Simulation summary

monoclinic ordered Sn0.8Ge0.2S0.8Se0.2 [Cm], neutral S vacancy (site 2 of 4), 30-atom supercell / DFT (r2SCAN) / computed HOMO-LUMO gap 0.000 eV
tetragonal PuOBr (plutonium oxybromide) [P4/nmm], (100) surface plane, slab thickness = 8.1 Å / DFT (r2SCAN) (remark: doubtful: it includes the strain energy of another functional's geometry) / γ_surf 0.7 J/m2
trigonal MoZrS2Te2 [P3m1], neutral S vacancy (next to 3 Mo), 24-atom supercell / r2SCAN+rVV10 / average outward displacement of the defect's nearest neighbors 0.051 Å / max. displacement of host atoms 0.229 Å
hexagonal AlMoTiN [P6_3mc], Mo-site Sb, on 1 of 8 sublattice sites / r2SCAN+D3(BJ)-ATM+SOC / average DOS within approximately ±0.4 eV of the Fermi level 0.591 states/eV per atom
β-indium monoselenide, neutral Se vacancy, 32-atom supercell / GW (G₀W₀@PBEsol) / computed max. energy gap near EF 0.796 eV / computed HOMO-LUMO gap 0.796 eV; vs observed: undoped InSe (P63/mmc): band gap 1.34 eV (12 K, photoluminescence)
hexagonal Pb7F12Cl2 [P-6], neutral F vacancy (7-fold site), 42-atom supercell / hybrid DFT (HSE06) (remark: doubtful: the result may have an error that comes from the set-up or the analysis) / average outward displacement of the defect's nearest neighbors -0.019 Å
orthorhombic Zr4N3 [Cmmm] / WC / average DOS within approximately ±0.4 eV of the Fermi level 0.403 states/eV per atom
L12 ytterbium trialuminide / DFT (r2SCAN) (remark: doubtful) / ΔEf -0.4 eV/atom; vs observed: formation enthalpy -130 kJ/mol (give or take 0.021, by direct calorimetry)